Computed values

InSc3N4 (space group Pm-3m) by r²SCAN → lowest optical-branch frequency at the BZ center (negative for an imaginary mode) 166.1 1/cm
HfZnO3 (space group R3c) by PW91 → average electron effective mass 0.40 m₀
PbMn5SeTe5 (space group P3m1) by MACE-MPA-0 (machine-learned potential) → volume per atom 34 Å³ per atom
Fe3OsB8 (space group Amm2) by DFT-LDA → N(E) within ~0.4 eV of EF 0.338 states/eV per atom
ZnSnSe2 (space group R-3m) by MACE-MPA-0 (machine-learned potential) (remark: without LO-TO splitting) → top zone-centre optical mode 142 1/cm
MoW3Si8 (space group C2/m), under 8 GPa pressure by GGA-PBEsol → a 12.27 Å, unit cell dimension b 3.165 Å, c-axis lattice parameter 8.376 Å, volumetric mass density 9.311 g/cm³, average nearest-neighbor distance 2.574 Å, shortest center-to-vertex distance in the W coordination polyhedron 2.582 Å
Ti3HfSi3Ge (space group Pm), +3.6% isotropic strain within the (010) plane by GGA-PBE → N(E) within ~0.2 eV of EF 0.374 states/eV per atom, strain energy 29.16 meV/atom, average in-plane stress (tensile positive) 7.760 GPa
In2Ga3As3Bi2 (space group R3m) by DFT-LDA → volumetric mass density 6.523 g/cm³, average nearest-neighbor distance 2.576 Å, a 4.218 Å, c-axis lattice parameter 53.61 Å, average of the 4 shortest interatomic distances from the Bi site 2.786 Å
CuLaS2 (space group P21/c) by GGA-PBEsol → hole effective mass mh* harmonically averaged over directions 0.452 m₀
hafnium titanate (space group I-4m2) by MACE-MPA-0 (machine-learned potential) → lowest optical-branch frequency at the BZ center (negative for an imaginary mode) -144.6 1/cm
SiO2 (space group Pna21), +2.4% uniaxial strain along [001] by HSE → computed Eg 7.4 eV [experiment: unstrained SiO2 (quartz, P3121): band gap 9.0 eV (approximate)]
WSnO5 (space group Pm) by GGA-PBE → volumetric mass density 6.485 g/cm³, average nearest-neighbor distance 1.900 Å, a 3.824 Å, unit cell dimension b 3.793 Å, c-axis lattice parameter 6.827 Å, lattice angle β of the conventional cell 98.51 degrees
AgRu3S3 (space group P63/m) by PET-MAD-S 1.6 (machine-learned potential) → lowest optical-branch frequency at the BZ center (negative for an imaginary mode) 51.74 1/cm
SiGe2N4 (space group I-42d), -1.5% biaxial strain in the (001) plane by HSE06@PBE → computed Eg 4.3 eV
ScAlO3 (space group Cm) by GGA-PBEsol → lowest optical-branch frequency at the BZ center (negative for an imaginary mode) 143.2 1/cm
α-cuprous tetrachloroaluminate, under uniaxial strain of +1% in the [001] direction by PBE+D3(BJ) → volume per atom 24 Å³ per atom [experiment: unstrained CuAlCl4 (Pna21): volume 25.06 Å³/atom (293 K, diffraction)]